Computed values

| formula | symmetry | theory | remark | volume [Å³/atom] | lab value |
|---|---|---|---|---|---|
| Cd2SSe | P-4m2, No. 115 | PBE | - | 27.9 | - |
| Ge2NiPd | Pmn2_1, No. 31 | PBE | - | 15.2 | - |
| C49 titanium disilicide | Cmcm, No. 63 | PBE | - | 14.4 | TiSi2 (Fddd): volume 14.14 Å³/atom (diffraction) |
| BiSbI6 | P312 | r2SCAN+D3(BJ) | - | 42.8 | - |
| NbS2Se2Sn | P2/m, No. 10 | PBE+D3(BJ) | - | 22.6 | - |
| indium monoselenide | Pnnm, No. 58 | PET-OMat-S (machine-learned potential) | doubtful: it relaxed to a cell whose proportions differ from the given one's by over 8% | 29.0 | - |
| zinc-blende InSb | F-43m | r2SCAN | - | 35.3 | volume 33.98 Å³/atom (diffraction) |
| HfGeW2O10 | Pmm2 | PBEsol | - | 12.6 | - |
| Al2AsP | P-4m2, No. 115 | PBE | - | 22.1 | - |
| As3Ga2In4Sb3 | C2, No. 5 | PET-MAD-S 1.6 (machine-learned potential) | - | 29.5 | - |
| diamond cubic silicon | - | r2SCAN | - | 20.1 | volume 20.02 Å³/atom (300 K, diffraction) |
| MoN6Ti5 | C2/m, No. 12 | PET-OMat-S (machine-learned potential) | - | 9.7 | - |